DFT results

trigonal SnK<sub>2</sub>H<sub>6</sub> (#164) | r²SCANh | calculated minimum direct energy gap 2.293 eV
trigonal Al<sub>6</sub>As<sub>5</sub>Sb (#156) | DFT-PBEsol | hole effective mass m<sub>h</sub>* harmonically averaged over directions 0.277 mₑ | Voigt–Reuss–Hill shear modulus 37.03 GPa | E<sub>Hill</sub> 94.06 GPa | elastic tensor component C<sub>11</sub> 124.2 GPa | elastic tensor component C<sub>12</sub> 43.12 GPa
Mg2Si (Fm-3m) | DFT (LDA) (remark: doubtful: the gap is so narrow that the bands may be crossed or inverted) | calculated bandgap 0.1 eV; vs lab value: band gap 0.77 eV (extrapolated to 0 K)
SrLaAuS3 (Cmcm), on the lattice of SrYAuS3 | DFT-r2SCAN | lowest optical phonon frequency at Γ (imaginary shown as negative) 36.06 cm⁻¹